Calculated properties

Formula & Symmetry & System & Functional & Remark & Result & lab value \\
\hline
Pb3ZrTi2O9 & Pmm2 & (001)-plane biaxial strain: +1% & DFT (PBEsol) & - & average volume per atom 13.4 Å3/atom & - \\
Ta2GeC & P3m1 & - & r2SCAN+SOC & - & average volume per atom 17.0 Å3/atom & - \\
B2 nickel monoaluminide & Pm-3m & - & DFT (PBEsol) & - & crystal density 6.042 g/cc; ⟨dNN⟩ 2.482 angstrom; unit-cell edge length a 2.866 angstrom; average of the 8 shortest interatomic distances from the Ni site 2.482 angstrom & density = 5.9 g/cm³ (B2, approximate), a = 2.875 Å (polycrystal, X-ray diffraction) \\
TaOsAuZn & P4mm & at 8 GPa & revTPSS & - & electronic density of states near the Fermi level (within about 0.2 eV) 0.638 states/eV per atom; avg. Fermi velocity vF 3.351 10⁵ m/s & - \\
SnGe & P63mc & under uniaxial strain of +1.6% in the [11-20] direction & r2SCAN meta-GGA & - & strain energy 2.164 meV/atom; uniaxial stress (tension positive) 1.492 GPa & - \\
MnFePd2 & I-4m2 & - & DFT (PBE) & - & average volume per atom 14.3 Å3/atom & - \\
MgSnO2 & P4mm & at 2 GPa & HSE06@PBE & - & calculated band gap 2.43 eV & - \\
YInN2 & P4/nmm & +1.5% biaxial strain in the (001) plane & r2SCAN meta-GGA & doubtful & static dielectric constant 139.2 & - \\